Calculated properties

MACE-MPA-0 (machine-learned potential) gives Mg6SeTe5 [Cmmm] ((001)-plane biaxial strain: +2.4%, cell clamped out of plane) a frequency of the lowest Γ-point optical mode (negative values denote imaginary frequencies) of -110.4 cm⁻¹.
WC predicts that CdPbO2 [P4mm] (pressure: 6 GPa) has a calculated minimum direct band gap of 1.386 eV.
PBEsol predicts that Pb2Se2VO8Cl [P2_1] (shear strain of +2.25% between the [010] and [100] directions) has an E(ε) − E(0) of 0.756 meV per atom and a shear stress τ of 0.690 GPa.
PBE predicts that W2As3 [C2/m] (-0.8% strain applied along the [100] axis) has a longest center-to-vertex distance in the W coordination polyhedron of 2.886 angstrom and a strain averaged over the two transverse directions of 0.249 %.
HSE06 predicts that a nanosheet of ordered W0.5Mo0.5Se2 (+1% equibiaxial in-plane strain) has an electron affinity of 3.7 eV.
GFN1-xTB (tight binding) gives ordered W0.25Mo0.75S2 [Pmm2] (under biaxial strain of +0.75% in the (010) plane) (remark: doubtful: it relaxed to a cell whose proportions differ from the given one's by over 8%) an average volume per atom of 18 Å^3/atom.
PBE predicts that PdAuAgPb [R-3m] (pressure: 5 GPa) has a lattice constant a of 4.715 angstrom, a c-axis length of 23.16 angstrom, a density ρ of 13.82 g/cm3 and an average nearest-neighbor distance ⟨dNN⟩ of 2.873 angstrom.
When unstrained ZnSe (F-43m) is measured, the volume is 22.55 Å³/atom (diffraction). Stillinger-Weber (force field) gives zinc-blende ZnSe [F-43m] (+1% biaxial strain in the (111) plane) an average volume per atom of 23 Å^3/atom.